C16H20Cl2FeMnN6O2 (P-1): theory against experiment

Volume: expt.: 10.28 Å³/atom (298 K, diffraction) | calculated: r2SCAN+rVV10 9.62 Å³/atom